Computed values

dicalcium silicate (Ca2SiO4) (space group Fddd) by DFT-LDA => atomic volume 12.5 Å³ per atom [expt.: Ca2SiO4 (P21/c): volume = 12.24 Å³/atom (diffraction)]
CoAu7 (space group Fm-3m) by HISS (remark: not the ground state) => atomic volume 17.1 Å³ per atom
orthorhombic tungsten monoboride, -0.5% [001] uniaxial strain by PET-MAD-S 1.6 (machine-learned potential) => atomic volume 10.3 Å³ per atom [expt.: unstrained WB (I41/amd): volume = 10.27 Å³/atom (diffraction)]
ZnCd3S4 (space group P-43m) by r2SCAN meta-GGA => atomic volume 23.8 Å³ per atom
Ni2CuAl3 (space group P2/m) by MS1 => atomic volume 12.1 Å³ per atom
AlTeSe (space group P1) by DFT-LDA => atomic volume 24.0 Å³ per atom
Cu2RhPt (space group Cmmm) by optB88-vdW => atomic volume 13.8 Å³ per atom
MgAgZn (space group Imma) by MACE-MPA-0 (machine-learned potential) => atomic volume 18.0 Å³ per atom
chalcopyrite CdSnP2 (space group I-42d) by r2SCAN meta-GGA => atomic volume 25.5 Å³ per atom
SnCu2Br6 (space group R-3), external pressure of 4 GPa by r²SCAN+D3(BJ) => atomic volume 23.6 Å³ per atom
Al2Mg2Te4Se (space group P-3m1), -1% [1-100] uniaxial strain by r²SCAN+rVV10 => atomic volume 28.3 Å³ per atom
Pt5Cu (space group Cmmm) by MACE-MPA-0 (machine-learned potential) => atomic volume 15.0 Å³ per atom